First-principles data

[r²SCAN] beta-MgH2 in Pa-3, cubic: E_f = -0.23 eV atom⁻¹; vs measured: MgH2 (P42/mnm): formation enthalpy = -0.2629 eV/atom (accepted experimental value)
[r²SCAN] hexagonal Tc3N in P63/mmc, hexagonal: E_f = -0.10 eV atom⁻¹
[r²SCAN+rVV10] Ba7Bi8O24 in R32: E_f = -1.95 eV atom⁻¹
[r²SCAN] orthorhombic Gd2YH3O3 in Imm2, orthorhombic: E_f = -2.44 eV atom⁻¹